| Compound | Space group | Case | Functional | Mean atomic volume [Å^3/atom] | measured |
|---|---|---|---|---|---|
| B1 sodium bromide | - | - | r²SCAN+rVV10 | 26 | volume 26.64 Å³/atom (diffraction) |
| RbCrCl3 | P3121 | - | r²SCAN+U | 25 | - |
| ScV2Ga4 | I4/mmm, No. 139 | - | DFT-PBE | 16 | - |
| WRe2B6 | Cmcm, No. 63 | - | DFT-r2SCAN | 9 | - |
| RbNi4Si2 | R-3m, No. 166 | no spin | DFT-r2SCAN | 17 | - |
| HgAuSF | C2/c, No. 15 | - | r²SCAN+D4 | 21 | - |
| Nb2Ni3Si | P63/mmc | - | DFT-PBE | 13 | - |
| LuCoRuSn | F-43m, No. 216 | - | DFT-r2SCAN | 17 | - |
| rubidium telluride | P63/m, No. 176 | - | r²SCAN+rVV10 | 52 | - |
| lithium indium diselenide | R-3m, No. 166 | - | r²SCAN+rVV10 | 21 | - |
| HoScO2Cl2 | P21/c, No. 14 | - | r²SCAN+rVV10 | 19 | - |
| Mn5Fe2S8 | I-4m2, No. 119 | - | r²SCAN+rVV10 | 21 | - |
| LaPS | Pnma, No. 62 | - | DFT-PBE | 23 | - |
| Mg2(BH4)3H | R32, No. 155 | - | DFT-PBE | 16 | - |
| LiCr2N2 | I4/mmm, No. 139 | - | DFT-r2SCAN | 10 | - |
| Cs2MgCdBr6 | Fm-3m, No. 225 | - | r²SCAN+rVV10 | 32 | - |
| HfNi3H4 | Pmn21, No. 31 | - | DFT-r2SCAN | 8 | - |
| Mg4Co2PtO8 | I4/mmm, No. 139 | - | r²SCAN+U | 10 | - |
| WC-type tantalum nitride | - | - | DFT-PBE | 11 | volume 10.78 Å³/atom (diffraction) |
| BaSr(CO3)2 | P21/m | - | DFT-r2SCAN | 15 | - |
| beryllium hydride | I-4m2, No. 119 | - | DFT-r2SCAN | 9 | BeH2 (Ibam): volume 8.09 Å³/atom (diffraction) |
| Li3Pt | Pm-3m, No. 221 | - | DFT-r2SCAN | 14 | - |
| Pb3Te2Br2 | R-3m, No. 166 | - | optB86b-vdW | 35 | - |
| EuCuAs | P63/mmc, No. 194 | - | DFT-r2SCAN | 21 | - |
| YCu3P2 | P-3m1, No. 164 | - | DFT-r2SCAN | 15 | - |
| Cs2PtIrO4 | Amm2, No. 38 | - | DFT-r2SCAN | 25 | - |
| Rb3BiCl6 | Fm-3m, No. 225 | - | r²SCAN+rVV10 | 37 | - |
| Ca(BF4)Br | R3m, No. 160 | - | DFT-r2SCAN | 19 | - |
| HeCs2SiF6 | P-3m1, No. 164 | - | r²SCAN0 | 22 | - |
| zinc phosphorus trisulfide | R-3, No. 148 | - | DFT-r2SCAN | 21 | - |
| K2BaVAs2 | C2/m, No. 12 | - | DFT-r2SCAN | 32 | - |
| Ca2Cr2Si2C | I4/mmm | - | DFT-r2SCAN | 17 | - |